DFT results

DFT (r2SCAN) run on CsAu (space group Pnma) finished: average volume per atom = 40.0 Å3/atom [experimental value: CsAu (Pm-3m): volume 38.60 Å³/atom (293 K, diffraction)]
r2SCAN+U run on Fe₃RuV₂O₁₂ (space group Cc) finished: total magnetic moment per atom = 0.11 μ_B/atom
r2SCAN+U+rVV10 run on CuNiBr₄ (space group Pmn2₁) finished: density = 5.11 g/cm³
r2SCAN+rVV10 run on CsSrBrCl₂ (space group P4₂/mcm) finished: E_f = -2.54 eV/atom
hybrid DFT (HSE06) run on HfMoO4(SeO3) (space group P1) finished: calculated lowest direct bandgap = 5.16 eV
DFT (r2SCAN) run on LiZr₂N₃ (space group Immm) finished: density = 5.47 g/cm³
DFT (PBE) run on high-temperature hexagonal CsCuCl₃ (space group P6₃/mmc) finished: density = 3.56 g/cm³, E_hull (compound itself excluded from the hull) = 47 meV per atom, crystal binding energy relative to isolated atoms = 2.84 eV/atom, total DOS at the Fermi energy = 1.01 per eV per atom
r2SCAN+rVV10 run on Cs₂WO₄ (space group C2/m) finished: average volume per atom = 22.4 Å3/atom